DFT results

1. K2Na2Pb2P3N (No. 42): DFT (PBEsol) average DOS within approximately ±0.4 eV of the Fermi level 0.377 states/eV per atom
2. InGaO3 (No. 148): DFT (PBEsol) B_0 189 GPa
3. GeSi2N4 (No. 11), V_Ge (q = 0), supercell of 28 atoms: DFT-LDA (remark: doubtful: the moment doesn't fit the electron count, so bands are partly filled on this k-mesh) M_tot per cell 3.595 μB, maximum local spin moment 0.583 μB
4. hexagonal vanadium diboride, P_B, sublattice concentration 1/16: LAK average DOS within approximately ±0.4 eV of the Fermi level 0.436 states/eV per atom
5. Nb2CN (P-6m2), B substituting for C, 1 in 12: DFT (r2SCAN) average DOS within approximately ±0.4 eV of the Fermi level 0.503 states/eV per atom
6. Ti2TaAl3 (No. 47): RPBE computed E_g 0.00 eV
7. 4H-zinc selenide, (10-10) surface plane, film thickness 6.9 Å: DFT (r2SCAN) electron affinity (EA) 3.79 eV [measured: ZnSe (cubic, F-43m): electron affinity = 4.09 eV]
8. TiSnS4 (P2/m), sheet, 1 layer: DFT-LDA cleavage energy E_cl 0.29 J/m2
9. Ag2S (Cmcm), (100) surface, 6.9 Å film: DFT (PBE) mean nearest-neighbour distance 2.410 Å, separation of the film's two opposite outermost atomic planes 5.042 Å, minimum distance between any two atoms 2.362 Å
10. GdPt3 (No. 221), (1 1 1) surface plane, film thickness 7.1 Å: DFT (r2SCAN) surface energy γ 1.63 J/m2
11. germanium disulfide (GeS2) (No. 137), 2D slab, thickness 1 layer: HSE06@PBE computed E_g 2.57 eV [measured: bulk GeS2 (phase not stated): band gap = 3.4 eV]
12. β-gallium(II) sulfide (No. 194), 2D slab, thickness of 4 layers: DFT-LDA computed E_g 1.66 eV [measured: GaS (2H hexagonal, P63/mmc): band gap = 2.7 eV (few layers, 5 layers, spectroscopic imaging ellipsometry)]
13. K2BiNbO6 (No. 225): DFT (PBEsol) m_e* 0.26 m_0
14. niobium(V) oxide (Nb2O5) (No. 59), (0 1 0) surface plane, film thickness 19.3 Å: r2SCAN+rVV10 computed lowest direct bandgap 2.244 eV [measured: bulk Nb2O5 (orthorhombic, Pbam): band gap = 3.5 eV]
15. CaMg (No. 166): DFT (PBE) average volume per atom 32.9 A^3/atom
16. Zn2SSe (No. 160), Mg_Zn (next to 3 S and 1 Se), sublattice concentration 1/14: DFT (PBEsol) computed max. energy gap near E_F 1.518 eV, computed HOMO-LUMO energy gap ΔE_HL 1.518 eV
17. Al2Cu, (100)-oriented film, around 9 angstroms thick, outermost aluminum swapped out for cobalt: DFT (r2SCAN) average DOS within approximately ±0.2 eV of the Fermi level 0.375 states/eV per atom, maximum local spin moment 1.280 μB
18. tellurium (Te), (10-11)-oriented film, around 10 angstroms thick, outermost tellurium swapped out for selenium: DFT (PBE) valence band maximum below the vacuum level 4.95 eV
19. HfZr (No. 187), (11-20) surface plane, film thickness 9.7 Å: DFT (PBE) surface energy γ 1.74 J/m2
20. PtPdGeSi (No. 31), (1 0 0) surface plane, film thickness 7.2 Å: DFT (PBEsol) average DOS within approximately ±0.2 eV of the Fermi level 0.395 states/eV per atom
21. MnP-type platinum silicide, Si_Pt (q = 0), supercell of 32 atoms, under platinum-rich conditions: DFT (PBE) (remark: doubtful: it includes the strain energy of another functional's geometry) formation energy E_f 4.46 eV
22. epsilon-Ag3Sn: DFT (PBE) (remark: doubtful: it includes the strain energy of another functional's geometry) E_f 0.02 eV per atom [measured: formation enthalpy = -0.0433 eV/atom (ε, 298 K, nominal composition Ag0.744Sn0.256, tin solution calorimetry)]
23. HfPtSi (Pnma), (010) surface, 5.9 Å film: PET-OMat-S (machine-learned potential) surface energy γ 2.11 J/m2
24. NiCuAl (I4mm): PET-OMat-S (machine-learned potential) B_0 149 GPa